DFT results

[PBE0] pentasilver orthoperiodate (Ag5IO6) [R-3c]: theoretical direct band gap = 1.90 eV; vs lab value: band gap = 1.4 eV (optical)